Calculated properties

InTe (P-6m2)
functional: LDA
cell volume per atom: 34.3 Å³ per atom
measured: InTe (Fm-3m): volume = 29.22 Å³/atom (diffraction)

Ni3SO6 (R3)
functional: LDA
remark: not the ground state
cell volume per atom: 8.7 Å³ per atom

CoNiCu2 (P3m1)
functional: PBEsol
cell volume per atom: 10.9 Å³ per atom

Ta3VO10 (Amm2)
functional: r2SCAN+rVV10
cell volume per atom: 16.1 Å³ per atom

MgSiO3 (R32), ε_[1-100] = -1.2%, uniaxial
functional: MACE-MPA-0+D3(BJ) (machine-learned potential)
cell volume per atom: 8.7 Å³ per atom
measured: unstrained MgSiO3 (Pbca): volume = 10.40 Å³/atom (diffraction)

antifluorite Li2Se (Fm-3m)
functional: PBE+D3
cell volume per atom: 17.0 Å³ per atom
measured: volume = 18.05 Å³/atom (diffraction)

ordered GaSe0.5S0.5 (P63mc), ε_[1-100] = +2%, uniaxial
functional: PBE+D3(BJ)
cell volume per atom: 23.2 Å³ per atom

ordered PbGe0.25Sn0.75 (P2)
functional: r2SCAN
cell volume per atom: 36.8 Å³ per atom

CaHoPd2 (Fm-3m), (001) in-plane biaxial strain of +3%
functional: PBEsol
remark: not the ground state
cell volume per atom: 21.4 Å³ per atom

CoPbH3 (Cmcm), (010) in-plane biaxial strain of +1.2%
functional: LDA
cell volume per atom: 10.6 Å³ per atom

SnGeSi4N8 (Pm), +3% biaxial strain in the (001) plane
functional: GFN1-xTB (tight binding)
cell volume per atom: 12.1 Å³ per atom

H2HgSiO4 (Pmc21)
functional: MACE-MPA-0 (machine-learned potential)
cell volume per atom: 9.5 Å³ per atom

HfTi3N2 (Pmn21), -2.4% biaxial strain in the (001) plane
functional: r2SCAN
cell volume per atom: 12.8 Å³ per atom

CuCo2AlO4 (C2/m), under 6 GPa
functional: PBE
cell volume per atom: 10.0 Å³ per atom

21R-SiC (R3m), -3% uniaxial strain along [1-100]
functional: MACE-MPA-0 (machine-learned potential)
cell volume per atom: 10.4 Å³ per atom
measured: unstrained SiC (P3m1): volume = 10.35 Å³/atom (diffraction)

D019 Ti3Sn
functional: PBE
cell volume per atom: 18.2 Å³ per atom

fluorite HfO2
functional: MACE-MPA-0+D3(BJ) (machine-learned potential)
cell volume per atom: 10.7 Å³ per atom
measured: volume = 11.15 Å³/atom (diffraction)

CdS (P63mc)
functional: Stillinger-Weber (force field)
cell volume per atom: 24.8 Å³ per atom
measured: CdS (F-43m): volume = 24.81 Å³/atom (diffraction)

TiSe2 (P42/nmc)
functional: PBEsol
cell volume per atom: 20.6 Å³ per atom
measured: TiSe2 (P-3m1): volume = 21.80 Å³/atom (diffraction)

ordered SrHf0.5Ti0.5O3 (Amm2), (100) in-plane biaxial strain of +3%
functional: MACE-MPA-0 (machine-learned potential)
cell volume per atom: 14.0 Å³ per atom

Nb2Se3Te (P-3m1), P-3m1 order with 5% unlike pairs
functional: PBE+D3(BJ)
cell volume per atom: 21.7 Å³ per atom

NbMoCo6 (P4/mmm)
functional: PET-OMat-S (machine-learned potential)
cell volume per atom: 11.8 Å³ per atom

HfZrTi2O8 (Pm), -0.8% biaxial strain in the (001) plane
functional: PBE
cell volume per atom: 19.1 Å³ per atom

Sc3C2F (P-3m1), P3m1 order with 33% unlike pairs
functional: SevenNet-l3i5 (machine-learned potential)
cell volume per atom: 13.4 Å³ per atom